Computed values

Task: estimate the DFT-PBEsol result for CuAu-type InGaP2.
Answer: modulus of rigidity (Hill average) 40.45 GPa, aggregate Young's modulus Y (VRH) 102.8 GPa, C11 135.8 GPa, C12 30.20 GPa and C13 56.45 GPa

Q: What does DFT-PBE give for rock-salt LaSe in Fm-3m?
A: The average DOS within approximately ±0.2 eV of the Fermi level is 0.540 states/eV per atom and the average Fermi velocity is 7.956 10⁵ m/s.

Q: What does GW (G0W0@PBE) give for rock-salt NaCl (under an applied pressure of 4 GPa)?
A: The calculated direct band gap is 8.556 eV.
As measured, NaCl (rock-salt, Fm-3m) at ambient pressure has a band gap of 8.5 eV (approximate).

Q: What does DFT-PBEsol give for δ-HAlO2 in Pmn2_1 ((001) plane strained biaxially by -1.5%)?
A: The K0 is 200 GPa.
Experiment gives unstrained HAlO2 (Pmn21) a bulk modulus of 152 GPa (powder, static compression).

Q: What does GW (G0W0@PBE) give for BeTe in F-43m (+0.8% biaxial strain in the (001) plane)?
A: The calculated bandgap is 2.67 eV.
Measurements on unstrained BeTe (zincblende, F-43m) find a band gap of 2.7 eV.

Task: estimate the DFT (LDA) result for fluorite CdF2 in Fm-3m.
Answer: average electron effective mass 0.37 m_e
Experimentally, CdF2 (Fm-3m) has an electron mass of 0.4 m_e.

Q: What does DFT (LDA) give for 6H-SiC in P63mc (+2.4% biaxial strain in the (11-20) plane)?
A: The calculated bandgap is 1.71 eV.
Experimentally, unstrained SiC (6-layer polytype, P63mc) has a band gap of 3.02 eV (an indirect gap, less the exciton's binding energy, at 4.2 K, by photoluminescence).

Task: estimate the PET-MAD-S 1.6 (machine-learned potential) result for tetragonal LaRuGa in P4/nmm.
Answer: K0 45 GPa